DFT results

InGa$_{5}$N$_{6}$ (space group #8) | PBE0@PBE | theoretical direct band gap: 3.095 eV
Sr$_{2}$CuO$_{2}$I$_{2}$, two-dimensional (2D) nanosheet, +0.5% equibiaxial in-plane strain | PBE (remark: doubtful) | electronic density of states near the Fermi level (within about 0.2 eV): 0.146 states/eV per atom | mean normal membrane stress (tension positive): 0.694 N/m
CoZnTe$_{2}$ (space group #164), -1.5% axial strain in the [11$\bar{2}$0] direction | PET-OMat-S (machine-learned potential) | volume: 20.5 Å^3/atom
A15 V$_{3}$As (space group #223) | PET-OMat-S (machine-learned potential) | volume: 13.2 Å^3/atom
ScPb$_{2}$TaSe$_{6}$ (space group #225) | PBE (remark: without LO-TO splitting) | ω$_{max}$(Γ): 273 cm⁻¹
AlBN$_{2}$ (space group #25), pressure: 6 GPa | PBE0 (remark: doubtful: the step to a band edge, which was taken from another method's bands, may not hold here) | theoretical direct band gap: 4.919 eV
Hf$_{2}$ZrNbO$_{8}$ (space group #115) | MACE-MPA-0 (machine-learned potential) (remark: without LO-TO splitting) | ω$_{max}$(Γ): 656 cm⁻¹
Cr$_{2}$OSe (space group #115) | PBE (remark: not the ground state) | electronic density of states near the Fermi level (within about 0.2 eV): 0.324 states/eV per atom | average band velocity magnitude at E$_{F}$: 2.052 10⁵ m/s | spin polarization near the Fermi level: 44.38 % | max. atomic spin moment m$_{s}$: 2.793 μB
Zn$_{3}$In (space group #139) | AM05 | volume: 16.4 Å^3/atom
rhombohedral bismuth selenide | MACE-MPA-0+D3(BJ) (machine-learned potential) | lowest zone-center optical phonon frequency (negative if imaginary): 42.51 cm⁻¹
TiO$_{2}$ (titanium dioxide) (space group #152) | Buckingham (force field) | energy relative to the P6222 phase: 0.00 meV atom⁻¹
Ti3Fe6Sn2C (space group P-3m1) | PET-OMat-S (machine-learned potential) | lowest zone-center optical phonon frequency (negative if imaginary): -292.9 cm⁻¹
MoSeTe, two-dimensional (2D) nanosheet, in-plane uniaxial ε = +1.5%, ⊥ shortest lattice translation, other dimensions kept constant | rSCAN | electron effective mass: 0.54 m₀
InB$_{5}$N$_{6}$ (space group #38) | HSE06@PBE | theoretical bandgap: 1.87 eV
Zr$_{2}$NiZnGe$_{2}$ (space group #71), (010) biaxial strain, ε = -2.4% | PBE | theoretical bandgap: 0.00 eV
CdZn$_{3}$Te$_{4}$ (space group #156) | PBE | electron effective mass: 0.07 m₀
CuInO2 (space group P3m1), +2% uniaxial strain along [0001] | PBEsol | volume: 13.8 Å^3/atom [measured: unstrained CuInO2 (R-3m): volume = 13.60 Å³/atom (diffraction)]
IrRhPt$_{6}$ (space group #187), (0001) biaxial strain, ε$_{∥}$ = -3.6%, ε$_{⊥}$ = 0 | PBEsol | electronic density of states near the Fermi level (within about 0.2 eV): 1.517 states/eV per atom | ΔE vs. the undeformed cell: 95.79 meV atom⁻¹ | mean biaxial stress (tension positive): -32.58 GPa
C (carbon) (space group #166), -0.5% axial strain in the [1$\bar{1}$00] direction | GFN1-xTB (tight binding) | ΔE vs. the undeformed cell: 0.715 meV atom⁻¹ | applied uniaxial stress (σ > 0 for tension): -5.294 GPa
Na$_{4}$Cr$_{4}$PAs$_{3}$ (space group #25) | SCAN | total magnetic moment per atom: 0.91 μB per atom
Ga$_{2}$Sb$_{2}$S$_{3}$Te$_{3}$ (space group #8) | PBE+D3(BJ) | mean bond length between the Ga site and its 6 nearest neighbours: 2.830 Å
LiIn3 (space group Pm-3m) | PBEsol+D3(BJ) | electronic density of states near the Fermi level (within about 0.2 eV): 0.372 states/eV per atom
SnSi$_{7}$ (space group #6), (001) biaxial strain, ε = -1.5% | GFN1-xTB (tight binding) | ΔE vs. the undeformed cell: 3.982 meV atom⁻¹ | mean biaxial stress (tension positive): -1.867 GPa
NbAs (niobium arsenide) (space group #109) | PET-MAD-S 1.6 (machine-learned potential) | volume: 17.6 Å^3/atom [measured: volume = 17.39 Å³/atom (diffraction)]